Calculated properties

| Crystal | Space group | System | observed | Theory | Remark | Result |
|---|---|---|---|---|---|---|
| AgInTe2 | P3m1 | - | - | r²SCAN | - | density of states within about 0.2 eV of the Fermi level 0.132 states/eV per atom |
| Ti2W | I4/mmm | - | - | r²SCAN | - | density of states within about 0.2 eV of the Fermi level 1.592 states/eV per atom; mean Fermi velocity 2.805 10⁵ m/s |
| IrGe | P2<sub>1</sub>3, No. 198 | cell parameters taken from CoGe | - | rMGGAC | - | density of states within about 0.2 eV of the Fermi level 0.090 states/eV per atom |
| fcc gold | - | uniaxial strain ε = -3% along [001] | unstrained Au (Fm-3m): plasma energy 8.9 eV (Drude fit with constant interband permittivity), plasma energy 8.89 eV (Drude fit to optical data), plasma energy 9.03 eV (Drude fit by eye to infrared optical constants) | r²SCAN+SOC | - | density of states within about 0.2 eV of the Fermi level 0.282 states/eV per atom; mean Fermi velocity 13.61 10⁵ m/s; Drude plasma energy (mean over directions) 8.923 eV; Drude plasma energy (in the basal plane) 8.948 eV; Drude plasma energy (along c) 8.872 eV; resistivity times mean free path, ρλ (mean over directions) 8.490 10⁻¹⁶ Ω m² |
| Hf3ZrSn2C2 | P3m1 | - | - | r²SCAN | - | density of states within about 0.2 eV of the Fermi level 0.354 states/eV per atom |
| BiGaS<sub>4</sub> | Cmmm, No. 65 | - | - | HSE | - | density of states within about 0.2 eV of the Fermi level 0.159 states/eV per atom |
| AlCuPd<sub>2</sub> | Cmmm, No. 65 | - | - | HSE | - | density of states within about 0.2 eV of the Fermi level 0.217 states/eV per atom; mean Fermi velocity 10.04 10⁵ m/s |
| RuRb<sub>2</sub>ClBr<sub>5</sub> | I4mm, No. 107 | cell parameters taken from Cs<sub>2</sub>RuClBr<sub>5</sub> | - | PBEsol+SOC | - | density of states within about 0.2 eV of the Fermi level 0.628 states/eV per atom; largest spin moment on one atom 1.355 μB; largest orbital moment on one atom, in size 0.259 μB |
| Ag2ZnGa2 | P-3m1 | - | - | GGA-PBEsol | - | density of states within about 0.2 eV of the Fermi level 0.205 states/eV per atom; Drude plasma energy (mean over directions) 6.401 eV; Drude plasma energy (in the basal plane) 6.388 eV; Drude plasma energy (along c) 6.424 eV; resistivity times mean free path, ρλ (mean over directions) 13.45 10⁻¹⁶ Ω m²; resistivity times mean free path, ρλ (in the basal plane) 13.60 10⁻¹⁶ Ω m² |
| RuIr5 | Cmmm | +1% biaxial strain in the (001) plane | - | LDA | - | density of states within about 0.2 eV of the Fermi level 0.895 states/eV per atom |
| SnAg<sub>4</sub>Sb | P4mm, No. 99 | - | - | r²SCAN | - | density of states within about 0.2 eV of the Fermi level 0.300 states/eV per atom; shear modulus (Hill average) 15.99 GPa; Young's modulus (Hill average) 44.88 GPa; elastic constant C11 98.92 GPa; elastic constant C12 58.64 GPa; elastic constant C13 65.34 GPa |
| ZnAuYLa | F-43m, No. 216 | - | - | mBEEF | - | density of states within about 0.2 eV of the Fermi level 0.614 states/eV per atom; mean Fermi velocity 5.134 10⁵ m/s |
| molybdenum diarsenide (MoAs<sub>2</sub>) | C2/m, No. 12 | (001) plane strained biaxially by +1.6%, remaining dimensions unchanged | - | HSE | - | density of states within about 0.2 eV of the Fermi level 0.206 states/eV per atom; energy relative to the unstrained cell 9.817 meV/atom; mean in-plane stress, positive in tension 5.721 GPa |
| TaV<sub>2</sub>MoC<sub>4</sub> | R3m, No. 160 | - | - | HSE | - | density of states within about 0.2 eV of the Fermi level 0.284 states/eV per atom |
| AlMo<sub>3</sub>W<sub>3</sub>Ta | R3, No. 146 | cell parameters taken from TaNb<sub>3</sub>Mo<sub>3</sub>Al | - | HSE | - | density of states within about 0.2 eV of the Fermi level 0.711 states/eV per atom |
| TiHfIr2 | P4/mmm | - | - | HSE | - | density of states within about 0.2 eV of the Fermi level 0.409 states/eV per atom; mean Fermi velocity 4.284 10⁵ m/s |
| Au<sub>3</sub>BaGe | I4mm, No. 107 | - | - | optB88-vdW | - | density of states within about 0.2 eV of the Fermi level 0.423 states/eV per atom |
| Heusler GaNi<sub>2</sub>Nb | Fm-3m, No. 225 | - | - | MS-B86bl | - | density of states within about 0.2 eV of the Fermi level 0.568 states/eV per atom; mean Fermi velocity 3.522 10⁵ m/s |
| SbP<sub>3</sub> | R32, No. 155 | cell parameters taken from AsP<sub>3</sub> | - | TASK | - | density of states within about 0.2 eV of the Fermi level 0.356 states/eV per atom; mean Fermi velocity 4.467 10⁵ m/s |
| manganese gallium oxide (MnGa<sub>2</sub>O<sub>4</sub>) | P-3m1, No. 164 | - | MnGa2O4 (spinel, Fd-3m): ordered moment 3.6 μB (for Mn, Mn2+ on tetrahedral A sites, neutron diffraction) | HSE | not the ground state | density of states within about 0.2 eV of the Fermi level 0.120 states/eV per atom; spin polarisation near the Fermi level 83.50 %; largest spin moment on one atom 4.379 μB |
| Ga<sub>2</sub>LiSc | R-3m, No. 166 | - | - | r²SCAN | - | density of states within about 0.2 eV of the Fermi level 0.308 states/eV per atom; mean Fermi velocity 5.353 10⁵ m/s; Drude plasma energy (mean over directions) 3.904 eV; Drude plasma energy (in the basal plane) 3.763 eV; Drude plasma energy (along c) 4.171 eV; resistivity times mean free path, ρλ (mean over directions) 19.36 10⁻¹⁶ Ω m² |
| IrRu<sub>5</sub>Ti<sub>2</sub> | Amm2, No. 38 | - | - | r²SCAN | - | density of states within about 0.2 eV of the Fermi level 1.052 states/eV per atom |
| InAgMgSi | Cm, No. 8 | - | - | OFR2 | - | density of states within about 0.2 eV of the Fermi level 0.292 states/eV per atom; mean Fermi velocity 6.057 10⁵ m/s |
| cubic MoBaO<sub>3</sub> | - | uniaxial [001] strain of +1%, laterally clamped | - | HSE12s | - | density of states within about 0.2 eV of the Fermi level 0.332 states/eV per atom; energy relative to the unstrained cell 0.569 meV/atom; uniaxial stress, positive in tension 1.909 GPa |